When W3Ag in Cmmm (at 3 GPa) is calculated with DFT-PBEsol, the longest W–neighbour distance in the first coordination sphere is 3.197 angstrom and the change in cell volume is -1.173 %.

When Zn$_{3}$Cd$_{3}$C$_{2}$Te$_{2}$ in Cmm2 ((001) plane strained biaxially by +3.6%, remaining dimensions unchanged) is calculated with PET-OMAD-S (machine-learned potential), the energy difference ΔE with respect to the unstrained lattice is 23.67 meV per atom and the mean in-plane normal stress in the tension-positive convention is 4.662 GPa.

We ran PET-OMat-S (machine-learned potential) on Ni$_{2}$PtFe in Pmma and found that its frequency of the lowest Γ-point optical mode (negative values denote imaginary frequencies) is 92.49 1/cm.

When RbAuSe in Cmcm is calculated with DFT-PBE, the calculated smallest direct gap is 1.896 eV.

When AlGa$_{2}$As$_{3}$ in Imm2 (+3% uniaxial strain parallel to [010]) is calculated with revPBE (remark: without LO-TO splitting), the highest-frequency Γ mode without LO–TO splitting is 334 1/cm.

When GeZr$_{3}$O$_{8}$ in I4/mmm is calculated with DFT-r2SCAN, the ρ is 6.224 g/cm³, the mean nearest-neighbour distance is 2.134 angstrom, the unit-cell edge length a is 5.023 angstrom, the lattice constant c is 10.03 angstrom and the average distance from the Ge site to its 8 nearest neighbors is 2.114 angstrom.

When CrTiN$_{2}$ in P$\bar{3}$m1 ((0001) plane strained biaxially by +1%, remaining dimensions unchanged) is calculated with DFT-PBEsol, the total magnetic moment per atom is 0.58 μB per atom.

We ran DFT-PBEsol on molybdenum phosphide (MoP) in P6$_{3}$/mmc ((10$\bar{1}$0) plane strained biaxially by +3%, remaining dimensions unchanged) and found that its mean density of states in a window of roughly ±0.2 eV centred on E$_{F}$ is 0.470 states/eV per atom, its energy difference ΔE with respect to the unstrained lattice is 43.45 meV per atom and its mean in-plane normal stress in the tension-positive convention is 15.57 GPa.

When zinc-blende SiGe in F-43m is calculated with LDA (VWN), the calculated smallest direct gap is 1.090 eV.

When Ti4AlN3 in P63/mmc (+0.8% biaxial strain in the (0001) plane) is calculated with GFN1-xTB (tight binding), the energy difference ΔE with respect to the unstrained lattice is 1.542 meV per atom and the mean in-plane normal stress in the tension-positive convention is 2.868 GPa.

We ran SevenNet-l3i5 (machine-learned potential) on ruarsite (RuAsS) in P21/c and found that its atomic volume is 16.6 Å³/atom.

We ran PET-OMAD-S (machine-learned potential) on TlO$_{4}$Cl in F$\bar{4}$3m and found that its atomic volume is 18.0 Å³/atom. In the lab, it shows a volume of 18.36 Å³/atom (diffraction).

We ran DFT-PBE on In$_{2}$Sc$_{3}$YN$_{6}$ in Pmm2 and found that its atomic volume is 12.6 Å³/atom.

When In4GaAlP6 in No. 8 is calculated with DFT-PBE, the directionally averaged hole effective mass (harmonic mean) is 0.153 m_e.

We ran PBE+D3(BJ) on Zr2WMoS8 in P3m1 (+1.5% uniaxial strain along [1-100]) and found that its unit-cell edge length a is 3.367 angstrom, its lattice constant c is 24.09 angstrom, its ρ is 5.099 g/cm³, its mean nearest-neighbour distance is 2.485 angstrom, its shortest S–X distance (X in the first shell) is 2.442 angstrom and its longest S–neighbour distance in the first coordination sphere is 2.533 angstrom.

When ordered Cd$_{0.5}$Zn$_{0.5}$O in P$\bar{4}$m2 (lattice fixed to that of MgZnO$_{2}$) is calculated with SevenNet-0 (machine-learned potential), the frequency of the lowest Γ-point optical mode (negative values denote imaginary frequencies) is 71.80 1/cm.

We ran AM05 on Cu$_{2}$ClF in P4/mmm and found that its mean density of states in a window of roughly ±0.2 eV centred on E$_{F}$ is 0.167 states/eV per atom and its average Fermi velocity is 1.837 10⁵ m/s.

When ordered Mg$_{0.5}$Zn$_{0.5}$Se in P3m1 (+1.6% (0001) biaxial strain) is calculated with DFT-PBEsol, the atomic volume is 24.7 Å³/atom.

When an atomically thin sheet of GaLiSSe is calculated with DFT (LDA), the mean density of states in a window of roughly ±0.2 eV centred on E$_{F}$ is 1.312 states/eV per atom.

When ordered Cd$_{0.4}$Zn$_{0.6}$Te in R3m is calculated with PW91, the calculated smallest direct gap is 0.814 eV. Experiment gives Cd0.4Zn0.6Te (alloy, zincblende, F-43m) an optical gap of 1.7 eV (film, direct, thermally evaporated, annealed at 400 C in Ar, UV-VIS-NIR spectroscopy).

We ran DFT-PBEsol on Ni2TiO4 in Fd-3m and found that its directionally averaged hole effective mass (harmonic mean) is 1.675 m_e and its maximum atom-resolved spin moment is 1.497 μB.

We ran HSE03 on PtZrS$_{4}$ in P2/m (+1.5% uniaxial strain parallel to [010]) and found that its calculated E$_{gap}$ is 1.01 eV.

When MoSi2-type CuHf$_{2}$ is calculated with DFT-PBE, the ρ is 12.38 g/cm³, the mean nearest-neighbour distance is 2.849 angstrom, the unit-cell edge length a is 3.176 angstrom, the lattice constant c is 11.19 angstrom and the average distance from the Cu site to its 8 nearest neighbors is 2.849 angstrom. Experimentally, it has a = 3.17, c = 11.133 Å (MoSi2 type).

We ran DFT-PBE on hexagonal manganese telluride (-1.5% uniaxial strain parallel to [0001]) and found that its unit-cell edge length a is 4.119 angstrom, its lattice constant c is 6.349 angstrom, its ρ is 6.499 g/cm³, its mean nearest-neighbour distance is 2.859 angstrom, its shortest Mn–X distance (X in the first shell) is 2.859 angstrom and its longest Mn–neighbour distance in the first coordination sphere is 3.175 angstrom. Experiment gives unstrained MnTe (NiAs type, P63/mmc) a = 4.14, c = 6.7 Å. Experiment gives unstrained MnTe (α, NiAs type, P63/mmc) a density of 6.14 g/cm³ (from older lattice constants, X-ray lattice constants).